First-principles data

| compound | symmetry | case | functional | remark | result | measured |
|---|---|---|---|---|---|---|
| lonsdaleite elemental silicon | - | - | CHGNet 0.3.0 (machine-learned potential) | - | min. optical phonon freq. at Γ (imag. as negative) 148.2 cm^-1 | - |
| Pt2GeSi | Pmc21 | - | PW91 | - | density of states within about 0.2 eV of the Fermi energy 0.240 states/eV per atom | - |
| dicopper selenide | Pn-3m | - | DFT (PBEsol) | - | volume per atom 23.3 Å^3/atom | Cu2Se (F-43m): volume = 16.60 Å³/atom (diffraction) |
| ZrPtS2Se2 | - | two-dimensional (2D) nanosheet, uniaxial ΔL/L_0 = +0.75% along the in-plane direction orthogonal to a shortest lattice vector | HSE06@PBE | doubtful | electron affinity χ 4.63 eV | - |
| SnSi5N8 | Pm | - | PET-OMat-S+D3(BJ) (machine-learned potential) | - | B_0 169 GPa | - |
| Cr2SSe | P3m1 | - | SevenNet-0 (machine-learned potential) | without LO-TO splitting | highest-frequency Γ mode without LO–TO splitting 273 cm^-1 | - |
| Li4Co3OF8 | Cm | +1% biaxial strain in the (100) plane | r2SCAN meta-GGA | - | longest F bond length in the first coordination shell 2.208 Å; lattice strain perpendicular to the (100) planes -0.751 % | - |
| MgZnO2 | P3m1 | (0001) in-plane biaxial strain of -1% | PBEsol+D3 | without LO-TO splitting | highest-frequency Γ mode without LO–TO splitting 562 cm^-1 | - |
| Sn7ZnO8 | Pmm2 | - | r²SCAN+D3(BJ) | - | harmonic average of the effective mass of holes over crystal directions 2.320 m0 | - |
| Sr2CaF6 | Immm | at 5 GPa | DFT (PBEsol) | - | lattice parameter along the a axis 3.920 Å; length of lattice vector b 5.554 Å; lattice parameter c 11.72 Å; calculated density 4.284 g/cm^3; avg. NN distance r_NN 2.353 Å; minimum distance from F to its nearest neighbors 2.322 Å | - |
| RhCo2Pt3 | P4/mmm | +1% [100] uniaxial strain, lateral dimensions fixed | MACE-MPA-0 (machine-learned potential) | - | strain energy per atom 1.760 meV per atom; uniaxial stress σ (positive in tension) 3.934 GPa | - |
| Zn2Mn3O5 | I4/mmm | - | MACE-MPA-0 (machine-learned potential) | - | B_0 165 GPa | - |
| TaNbAs2 | Imm2 | (001) in-plane biaxial strain of -0.5% | r2SCAN meta-GGA | - | min. optical phonon freq. at Γ (imag. as negative) 133.0 cm^-1 | - |
| Na5LiTe6 | P-62m | - | PET-OMat-S (machine-learned potential) | without LO-TO splitting | highest-frequency Γ mode without LO–TO splitting 189 cm^-1 | - |
| HfZr2TiO8 | Cmmm | -3% biaxial strain in (001), no Poisson relaxation | HSE06 hybrid DFT | - | calculated direct band gap 4.374 eV | - |
| BiTiO3 | R3m | - | SevenNet-0 (machine-learned potential) | - | formation enthalpy -2.07 eV atom⁻¹ | - |
| KNbO3 | Pm-3m | +2% biaxial strain in the (001) plane | PET-MAD-S 1.6+D3(BJ) (machine-learned potential) | - | strain energy per atom 11.72 meV per atom; half-trace of the in-plane stress tensor (compression negative) 7.151 GPa | - |
| Al2TeSe | R3m | - | PBE+D3(BJ) | doubtful | ε(0) 9.5 | - |
| BaCdMn2O6 | P-6m2 | - | DFT (PBE) | doubtful | density of states within about 0.2 eV of the Fermi energy 0.036 states/eV per atom; spin polarization near the Fermi level 52.43 % | - |
| Ge2As2Te5 | P-3m1 | - | rVV10 | - | volume per atom 29.1 Å^3/atom | - |
| Janus SnSSe | P3m1 | - | GW (G0W0@PBE) | - | calculated E_gap 1.37 eV | SnSSe (alloy, P-3m1): band gap = 1.59 eV (nanostructure, diffuse reflectance) |
| Cu3AsSe4 | I-42m | +1.5% uniaxial strain along [001] | PET-OMat-S (machine-learned potential) | - | volume per atom 22.2 Å^3/atom | - |
| TaWN2 | Pmm2 | (010) in-plane biaxial strain of +2% | DFT (PBE) | - | lattice parameter along the a axis 2.951 Å; length of lattice vector b 2.886 Å; lattice parameter c 5.142 Å; calculated density 14.89 g/cm^3; avg. NN distance r_NN 2.233 Å; minimum distance from Ta to its nearest neighbors 2.238 Å | - |
| PbCaSb4O12 | P-31m | - | vdW-DF-C09 | - | calculated direct band gap 2.808 eV | - |